First-principles data

- HgCuAuSiS4 in I-4, #82: r2SCAN+SOC V/N 20.4 Å³ per atom
- Ti2NAs in P6_3/mmc, #194: DFT-HSE06 V/N 12.6 Å³ per atom
- Sn3GeS2Se6 in P3m1, #156, under biaxial strain of +0.8% in the (0001) plane: r2SCAN+D3(BJ) V/N 24.8 Å³ per atom
- rhombohedral La2MnNiO6 in R-3: PET-OMat-S (machine-learned potential) V/N 12.0 Å³ per atom
- Mg5STe4 in I-4: PET-MAD-S 1.6 (machine-learned potential) V/N 31.1 Å³ per atom
- Pt3HfS8 in P-3m1, #164: r2SCAN+rVV10 V/N 19.6 Å³ per atom
- La2O2BrI in P4mm: DFT-HSE06 V/N 26.5 Å³ per atom
- PbLaKF6 in P3, #143: DFT-HSE06 V/N 15.9 Å³ per atom
- HgPb2S3 in Cmcm, #63: DFT (LDA) V/N 23.1 Å³ per atom
- Mg2Zn3S5 in Imm2: PBEsol+U V/N 19.9 Å³ per atom
- Ruddlesden-Popper Ba2SnO4 in I4/mmm: rigid-ion Morse (force field) V/N 16.4 Å³ per atom [measured: volume 16.17 Å³/atom (diffraction)]
- NiAg5 in Cmmm, +0.75% biaxial strain in the (001) plane: EAM (force field) V/N 16.3 Å³ per atom
- AlIn2P2As in I-4m2, #119: DFT (LDA) V/N 23.8 Å³ per atom
- PbCsCl3 in R-3c, #167: PET-MAD-S 1.6 (machine-learned potential) V/N 35.8 Å³ per atom [measured: PbCsCl3 (Pm-3m): volume 35.22 Å³/atom (diffraction)]
- ZnCaOS in P6_3mc, #186, +1.5% [11-20] uniaxial strain: r2SCAN+D3(BJ) V/N 17.1 Å³ per atom
- MgCdZnO3 in P21/m: DFT-HSE06 V/N 10.8 Å³ per atom
- Cr3Si-type Nb3Si: optB88-vdW V/N 16.9 Å³ per atom [measured: Nb3Si (Pm-3m): volume 18.79 Å³/atom (diffraction)]
- RuWO4 in I41md: DFT-PBEsol V/N 10.8 Å³ per atom
- 8H-ZnS in P63mc, +0.8% biaxial strain in the (11-20) plane: Stillinger-Weber (force field) V/N 19.9 Å³ per atom [measured: unstrained ZnS (8-layer polytype, P63mc): volume 19.71 Å³/atom (diffraction)]
- FeNaS3 in R-3, #148, under biaxial strain of -2% in the (0001) plane: DFT-r2SCAN V/N 18.7 Å³ per atom
- AlNiMoW in F-43m, #216: DFT (LDA) V/N 13.8 Å³ per atom
- Mo5Ta4W3 in Imm2, #44: DFT-r2SCAN V/N 16.4 Å³ per atom
- CuCdZnO3 in P-3m1: DFT-PBEsol V/N 10.6 Å³ per atom
- Zn2PdY3 in P-3m1, #164: DFT-PBEsol V/N 21.4 Å³ per atom
- Al3Ir in P2/c, #13: PET-OMat-S (machine-learned potential) V/N 14.8 Å³ per atom
- stannite CdAg2GeSe4: MACE-MPA-0 (machine-learned potential) V/N 27.5 Å³ per atom
- Cd2HgMgS4 in Pmm2: r2SCAN0+SOC V/N 24.5 Å³ per atom
- Li6H5F in C2/m, #12: DFT (LDA) V/N 7.7 Å³ per atom
- ZnMgO2 in P-6m2, #187: PET-OMat-S (machine-learned potential) V/N 11.6 Å³ per atom
- Hg3CdSe4 in R3m, #160, pressure: 0.5 GPa: DFT-PBEsol V/N 28.4 Å³ per atom
- ZrTlS2Cl in P2_1/m, #11: HISS V/N 27.0 Å³ per atom
- Pt2Sr2Si3Ge3 in C2, #5: SevenNet-l3i5 (machine-learned potential) V/N 20.1 Å³ per atom